{"compound": "AsP2", "space_group": "C2/m, monoclinic", "method": "DFT (LDA)", "remark": "doubtful: it includes the strain energy of another functional's geometry", "E − E(P21/m) [meV per atom]": -75.03}
{"compound": "SiGe", "space_group": "I-4m2", "system": "+3% uniaxial strain along [110], other dimensions held", "method": "DFT-PBEsol", "remark": "without LO-TO splitting", "top zone-centre optical mode [cm-1]": 455, "experimental value": "Si0.5Ge0.5 (diamond-type random alloy, Fd-3m): highest zone-centre phonon 490 cm⁻¹ (film, 300 K, Raman scattering)"}